DFT results

PBE+D3(BJ) predicts that monoclinic lutetium vanadium sulfide (LuVS₆) (space group Pm) has an atomic volume of 19 A^3/atom.

hybrid DFT (HSE06) gives the (010) surface of Mg2SnS3 (space group Immm) (13.7 Å film) a calculated lowest direct band-gap energy E_dir of 1.613 eV.

PBE+D3 predicts that a sheet of CaBiS2F (space group P4/nmm) (1 layer) has a CBM depth below vacuum of 4.2 eV.

rigid-ion Morse (force field) gives the (010) surface plane of orthorhombic lithium titanium oxide (Li₂TiO₃) (space group Immm) (3.9 Å thick film) a surface formation energy of 1.2 J/m².

DFT (PBE) gives Pt substituting for Co in Fe5Co2 (space group Fmmm) (under +1.2% of biaxial strain in the (001) plane ({110} on the underlying cubic axes), 12.5% Pt) a DOS near EF (about ±0.4 eV) of 0.949 states/eV per atom, a spin polarization P close to the Fermi level of -25.73 %, a total magnetic moment per cell of 62.78 μB and a max. atomic spin moment ms of 2.679 μB.

DFT (PBEsol) predicts that wurtzite SiGe has a formation enthalpy of 0.0 eV atom⁻¹.

r2SCAN+rVV10 gives a neutral Te vacancy defect (VTe) (site 4 of 4) in monoclinic BiSb₃Se₂Te₄ (space group Cm) (30-atom cell, chemical potentials of the pure elements) (remark: doubtful: it includes the strain energy of another functional's geometry) a defect formation energy of 1.6 eV.

DFT (PBEsol) gives a Zn substitutional on Al (ZnAl) (site 1 of 3) in rhombohedral gallium aluminum oxide (GaAl₃O₆) (space group R3) (substituted fraction x = 1/12) a lattice parameter a of 4.853 Å, a lattice parameter c of 13.16 Å, an average nearest-neighbor distance at the 6-coordinate dopant site of 2.044 Å and a ΔV/V (per-atom volumes) of 1.189 %.

PBE+D3(BJ) predicts that a 2D slab of monoclinic In₃GaSe₃S (space group Cm) (number of layers: 1) (remark: doubtful) has an IP of 5.9 eV.

PBE+D3(BJ) gives monoclinic niobium tungsten sulfide (NbWS₄) (space group Cm) an atomic volume of 18 A^3/atom.

DFT (LDA) predicts that a 2D slab of monoclinic SnGeSb₄Te₈ (space group C2/m) (2-layer) has a CBM depth below vacuum of 4.5 eV.

DFT (PBE) gives orthorhombic PdNi₆AgIn₄ intermetallic (space group Pmm2) a DOS near EF (about ±0.4 eV) of 0.745 states/eV per atom.

DFT (PBE) gives a neutral Sr antisite on the Ba site (SrBa) in cubic BaSrZrNbO₆ (space group F4̄3m) (40-atom cell, chemical potentials of the pure elements) (remark: doubtful: it includes the strain energy of another functional's geometry) a defect formation energy of 0.0 eV.

SevenNet-0 (machine-learned potential) gives CoPtNi (space group P4/nmm) a G_Hill of 59.00 GPa, an E_Hill of 164.2 GPa, a single-crystal elastic constant C11 of 347.5 GPa, a single-crystal elastic constant C12 of 190.7 GPa, a single-crystal elastic constant C13 of 234.7 GPa and a single-crystal elastic constant C33 of 264.9 GPa.

DFT (r2SCAN) predicts that a neutral O vacancy defect (VO) (site 2 of 6) in monoclinic WO₃ (space group P2₁/c) (32-atom supercell) (remark: doubtful: the result may have an error that comes from the set-up or the analysis) has an average outward breathing displacement of the defect's nearest neighbours of 0.330 Å.

DFT (PBE) gives a neutral Mg vacancy defect (VMg) in rhombohedral magnesium calcium oxide (MgCaO₂) (space group R3̄m) (28-atom supercell) a total magnetic moment per cell of 1.952 μB and a max. atomic spin moment ms of 0.198 μB.

DFT (PBE) gives a neutral Hg vacancy (site 1 of 2) in CdHg2Zn3Te6 (space group P3m1) (36-atom cell, from the pure elements) (remark: doubtful: it includes the strain energy of another functional's geometry) a defect formation energy of 0.2 eV.

DFT (PBEsol) predicts that the (100) surface of RhGe (space group Pnma) (5.7 Å film) (remark: doubtful: it includes the strain energy of another functional's geometry) has a surface formation energy of 2.2 J/m².

MACE-MPA-0 (machine-learned potential) gives tetragonal Li₂ClBr (space group P4/mmm) an atomic volume of 19 A^3/atom.

DFT (LDA) gives a neutral Hf vacancy in HfZrN2 (space group P-6m2) (36-atom cell, from the pure elements) (remark: doubtful: it includes the strain energy of another functional's geometry) a defect formation energy of 4.9 eV.

rev-vdW-DF2 predicts that a sheet of GeBi2Te4 (space group R-3m) (1 layer) has a mean distance to the closest neighbouring atom of 3.040 Å, a height difference Δz between the highest and lowest atoms of 11.08 Å and a lattice parameter a of 4.336 Å.

MACE-MPA-0 (machine-learned potential) predicts that a neutral Hf vacancy in HfZrO4 (space group P-4m2) (24-atom cell, from the pure elements) has a defect formation energy of 15.9 eV.

DFT (LDA) predicts that the (11-20) surface of NiGe (space group R-3m) (9.8 Å film) has a DOS near EF (about ±0.2 eV) of 0.556 states/eV per atom.

DFT (PBEsol) predicts that orthorhombic thallium indium hafnium oxide (TlInHf₂O₆) (space group Amm2) has a reciprocal of the direction-averaged inverse hole effective mass of 1.753 mₑ.

DFT (PBEsol) gives SrCaZrRuO6 (space group I-4) a D_calc of 5.554 g cm⁻³, a mean distance to the closest neighbouring atom of 2.088 Å, a lattice parameter a of 5.560 Å, a lattice parameter c of 8.046 Å, an average distance from Sr to its 12 nearest neighbors of 2.819 Å and an average distance from Ca to its 12 nearest neighbors of 2.812 Å.

rev-vdW-DF2 predicts that monoclinic tantalum tungsten sulfide (TaWS₄) (space group Cm) has a formation enthalpy of -1.2 eV atom⁻¹.

HSE06@PBE gives the (110) surface of Li2O (space group Fm-3m) (8.2 Å film) a calculated E_gap of 4.8 eV. As measured, bulk Li2O (Fm-3m) has a band gap of 8.0 eV (single crystal).

DFT (r2SCAN) gives LuSc3Ga2Al2O12 (space group R3) a formation enthalpy of -3.2 eV atom⁻¹.

MACE-MPA-0+D3(BJ) (machine-learned potential) predicts that 1T-SnSe₂ has an atomic volume of 26 A^3/atom. Measurements on SnSe2 (P-3m1) find a volume of 25.64 Å³/atom (diffraction).

revPBE predicts that rhombohedral tungsten molybdenum boride (WMoB₄) (space group R3m) has a DOS near EF (about ±0.4 eV) of 0.281 states/eV per atom.

hybrid DFT (HSE06) gives a 2D slab of orthorhombic BiSbS₂I₂ (space group Pmc2₁) (2-layer) a calculated lowest direct band-gap energy E_dir of 2.301 eV.

DFT (PBEsol) gives rhombohedral Mg₃CdSnSiO₈ (space group R3m) a ΔH_mix relative to Mg₄SnSiO₈ (F4̄3m) and Cd₄SnSiO₈ (F4̄3m) of 29.19 meV atom⁻¹.